ikunolite (Bi4S3) (space group R-3m) by PET-OMAD-S (machine-learned potential) -> bulk modulus 40 GPa
Ga₂MgSe₄ (space group I-4) by PET-MAD-S 1.6 (machine-learned potential) -> bulk modulus 37 GPa
Cu2InBSe4 (space group I-4) by PET-OMAD-S (machine-learned potential) -> bulk modulus 74 GPa
ZrCaSiGeO₇ (space group P1) by MACE-MPA-0 (machine-learned potential) -> bulk modulus 128 GPa
ZrCr2Mn (space group F-43m) by MACE-MPA-0 (machine-learned potential) -> bulk modulus 133 GPa
CoFe₃S₄ (space group I-42m) by HSE06+D3(BJ) -> bulk modulus 71 GPa
NbVRu (space group I4mm) by PET-MAD-S 1.6 (machine-learned potential) -> bulk modulus 193 GPa
AgPtTi (space group I4mm) by DFT-PBEsol -> bulk modulus 171 GPa
NiTaSi (space group F-43m) by hybrid DFT (HSE06) -> bulk modulus 205 GPa
RuPd₃Si₈ (space group Pm-3m) by hybrid DFT (HSE06) -> bulk modulus 158 GPa
TiMgO₃ (space group Cmcm) by DFT-PBEsol -> bulk modulus 179 GPa [expt.: TiMgO3 (R-3): bulk modulus = 161 GPa (single crystal, high-pressure single-crystal X-ray diffraction)]
SnCdPb₂Se₄ (space group R-3m) by DFT-PBEsol -> bulk modulus 58 GPa
In₃GaAs₂Bi₂ (space group Pmm2) by DFT-PBEsol -> bulk modulus 45 GPa
Hg₂Ag₂P₂Se₅S₃ (space group P1) by DFT-PBEsol -> bulk modulus 35 GPa
La3Fe6SiGe2 (space group C2/m) by DFT-PBEsol (remark: doubtful: it relaxed to a cell whose proportions differ from the given one's by over 8%) -> bulk modulus 107 GPa
PtWZrS₆ (space group P3m1) by rVV10 -> bulk modulus 47 GPa
TiZr₂N (space group Immm) by DFT-PBEsol -> bulk modulus 149 GPa
CsBaCl3 (space group P4/mbm) by PET-OMat-S+D3(BJ) (machine-learned potential) -> bulk modulus 18 GPa
Ga₂SrB₂N (space group I4/mmm) by DFT-PBEsol -> bulk modulus 103 GPa
InVO4 (space group Cmcm) by DFT (r2SCAN) -> bulk modulus 88 GPa [expt.: bulk modulus = 69 GPa (powder, synchrotron X-ray diffraction in a diamond-anvil cell)]
Bi₃ScSe₄Cl₄ (space group Cm) by MACE-MPA-0+D3(BJ) (machine-learned potential) -> bulk modulus 26 GPa
ZnScRbBrCl₅ (space group P1) by SevenNet-l3i5+D3(BJ) (machine-learned potential) -> bulk modulus 19 GPa
InAl₂GaAsBi₃ (space group Pm) by DFT-PBEsol -> bulk modulus 45 GPa
MoAs₂ (space group C2/m), 20 GPa by PET-OMAD-S (machine-learned potential) -> bulk modulus 242 GPa